Compound	Symmetry	Case	experiment	Method	Remark	Result
K<sub>4</sub>Ag<sub>2</sub>SbAs	Amm2	-	-	PBE	-	average electron effective mass 0.28 m_e
aluminum arsenide	-	-	band gap = 2.16 eV	HSE06	-	theoretical electronic band gap 2.2 eV
W4SSe7	P3m1	Fe substituting for W (site 1 of 4), 1 in 12	-	MACE-MPA-0+D3(BJ) (machine-learned potential)	-	energy of substitution 1.3 eV
Li<sub>2</sub>TaNbO<sub>6</sub>	R3	-	-	mBJ	-	theoretical maximum gap around the Fermi energy 4.384 eV; theoretical electronic gap between occupied and empty levels 4.384 eV
InAlS<sub>3</sub>	R-3	-	-	PBEsol	-	unit-cell edge length a 6.276 Å; cell parameter along the c axis 17.07 Å
Be<sub>3</sub>ZnO<sub>4</sub>	Amm2	neutral Be-on-Zn antisite (BeZn), 32-atom cell	-	PBE	-	theoretical maximum gap around the Fermi energy 3.932 eV; theoretical electronic gap between occupied and empty levels 3.932 eV
Te<sub>5</sub>Se	P2	(100)-oriented surface, 17.4 Å film	-	PBE	-	specific surface energy 0.4 J m⁻²
Ti<sub>5</sub>Al<sub>2</sub>C<sub>3</sub>	R-3m	neutral C monovacancy (VC) (site 1 of 2), 40-atom cell	-	r2SCAN	-	average DOS within approximately ±0.4 eV of the Fermi level 0.373 states/eV per atom
ordered Ge<sub>1.5</sub>Si<sub>1.5</sub>N<sub>4</sub>	P31c	Sb dopant on a Si site (SbSi), 1 in 6	-	HSE06@PBE	-	theoretical maximum gap around the Fermi energy 1.775 eV; theoretical electronic gap between occupied and empty levels 1.057 eV; total magnetic moment per cell 0.999 μ_B; maximum site-projected spin moment 0.172 μ_B
Zn<sub>6</sub>Se<sub>3</sub>TeS<sub>2</sub>	P2	P dopant on a Se site (PSe) (site 1 of 2), 1 in 6	-	r2SCAN	-	unit-cell edge length a 6.904 Å; unit-cell parameter b 3.841 Å; cell parameter along the c axis 9.136 Å; mean dopant–neighbour distance over the 4 closest atoms 2.348 Å; relative change in volume per atom -1.411 %
Ti<sub>3</sub>NbN<sub>4</sub>	I4/mmm	(100)-oriented surface, 4.3 Å film	-	optB88-vdW	-	average DOS within approximately ±0.2 eV of the Fermi level 0.526 states/eV per atom
AgNaO$_{4}$Sc$_{2}$(010) slab	C2/m, monoclinic	8.0 Å thick film	-	PBEsol	-	E<sub>vac</sub> − E<sub>CBM</sub> 2.2 eV
GdYGe<sub>2</sub>	Amm2	(010)-oriented surface, 4.3 Å film	-	PBEsol	-	mean nearest-neighbour (NN) spacing 2.731 Å; height difference between the highest and lowest nuclei in the film 3.708 Å; shortest interatomic distance d<sub>min</sub> 2.562 Å
In<sub>3</sub>P<sub>2</sub>As	I-4m2	-	-	PET-OMat-S (machine-learned potential)	-	cell volume per atom 27 A^3/atom
cementite-type Pd<sub>3</sub>P	-	As dopant on a P site (AsP), 1 in 8	-	r2SCAN	-	average DOS within approximately ±0.4 eV of the Fermi level 0.352 states/eV per atom
ordered InP<sub>0.6</sub>Sb<sub>0.4</sub>	I-4m2	-	-	PBEsol	-	formation energy -0.1 eV atom⁻¹
Ca6SnGeO2	Fm-3m	-	-	PBEsol+D3	-	formation energy -1.7 eV atom⁻¹
NbTe$_{4}$W	P$\bar{6}$m2, hexagonal	As-for-Te substitution (next to 3 Nb), 1 out of 16	-	rev-vdW-DF2	doubtful: the average over energy may be far from the value at the Fermi level itself, and can even change the other way	average DOS within approximately ±0.4 eV of the Fermi level 0.486 states/eV per atom
TlBPAs	R3m	-	-	PBEsol	-	average DOS within approximately ±0.4 eV of the Fermi level 0.173 states/eV per atom
InGaAsSb	P3m1	neutral Sb-on-Ga antisite, 36-atom cell, from the pure elements	-	PBE	doubtful: it includes the strain energy of another functional's geometry	formation energy E<sub>f</sub> 2.0 eV
ruthenium	-	neutral vacancy (VRu), 36-atom cell	-	PBE	-	avg. 1NN radial relaxation around the defect (+ outward, − inward) -0.002 Å; maximum host-atom displacement Δr<sub>max</sub> 0.025 Å
CaMg<sub>2</sub>	P6<sub>3</sub>/mmc	(10-10)-oriented surface, 16.2 Å film	-	r2SCAN	-	work function φ 3.2 eV
KTlCl<sub>2</sub>	P-3m1	(10-10)-oriented surface, 7.5 Å film	-	PBEsol	-	ionization potential (IP) 6.1 eV
Al<sub>6</sub>PAs<sub>3</sub>Sb<sub>2</sub>	P1	Sn dopant on an As site (SnAs) (site 3 of 3), 1 in 6	-	LDA	-	theoretical maximum gap around the Fermi energy 0.294 eV; theoretical electronic gap between occupied and empty levels 0.000 eV
Zr<sub>2</sub>CN	P4/mmm	neutral N-on-C antisite (NC), 32-atom cell, from the pure elements	-	MACE-MPA-0 (machine-learned potential)	-	formation energy E<sub>f</sub> -1.7 eV
ordered Mg<sub>0.5</sub>Zn<sub>0.5</sub>Te	R3m	(11-20)-oriented surface, 8.8 Å film	-	PBEsol	-	E<sub>vac</sub> − E<sub>CBM</sub> 3.4 eV
GeSi3O8	C2	neutral Si interstitial, 24-atom cell	-	PBE	-	theoretical maximum gap around the Fermi energy 2.621 eV; theoretical electronic gap between occupied and empty levels 2.621 eV
TiTaNbC<sub>3</sub>	I4mm	-	-	r2SCAN	-	unit-cell edge length a 3.137 Å; cell parameter along the c axis 13.28 Å; density ρ 9.087 g/cm³; mean nearest-neighbour (NN) spacing 2.178 Å; average nearest-neighbor distance around Nb (CN = 6) 2.223 Å
ordered Ga<sub>0.5</sub>Al<sub>0.5</sub>P	P-4m2	(100)-oriented surface, 17.5 Å film	-	PBE	-	specific surface energy 0.8 J m⁻²
AgPAsI	Pmm2	(110)-oriented surface, 5.5 Å film	-	PBEsol	-	E<sub>vac</sub> − E<sub>CBM</sub> 4.5 eV
MnP-type palladium monosilicide	Pnma	(010)-oriented surface, 3.5 Å film	-	PBEsol	-	average DOS within approximately ±0.2 eV of the Fermi level 0.468 states/eV per atom
M'-YTaO4	P2/c	(010) surface, 11.1 Å film	-	PBEsol	doubtful: it includes the strain energy of another functional's geometry	specific surface energy 0.7 J m⁻²